Calculated properties

- Ni3PtFe4 (C2/m): EAM (force field) shear modulus (VRH average) 45.50 GPa, isotropic Young's modulus in the Voigt–Reuss–Hill (VRH) scheme 124.3 GPa
- CsOs2O6 (Fd-3m): r2SCAN meta-GGA lattice parameter a 10.15 Å, density 7.740 g/cm³, mean nearest-neighbor separation 2.046 Å, shortest Os–neighbor distance in the first coordination shell 1.907 Å, longest Os bond length in the first coordination shell 1.907 Å [measured: a = 10.148 Å (beta-pyrochlore, cubic, 300 K, powder XRD)]
- SnZr2Sr3O9 (P4/mmm): DFT-LDA calculated bandgap 2.9 eV
- FeCuLa4O8 (Cmmm): PBE+U E_form -3.0 eV per atom
- CsNaF2 (R-3m), +0.5% biaxial strain in the (0001) plane: DFT (PBE) calculated lowest direct band-gap energy E_dir 5.429 eV
- lanthanum aluminum germanide (I41md), under uniaxial strain of -0.75% in the [110] direction: DFT (PBE) average Poisson strain 0.109 %
- Mg2Cd3Zn3O8 (P3m1): SevenNet-0 (machine-learned potential) lowest optical-branch frequency at the BZ center (negative for an imaginary mode) 28.57 1/cm
- L1₂-ordered AgPt3, +0.5% isotropic strain within the (110) plane: EAM (force field) elastic strain energy 0.749 meV/atom, average in-plane stress (tensile positive) 1.582 GPa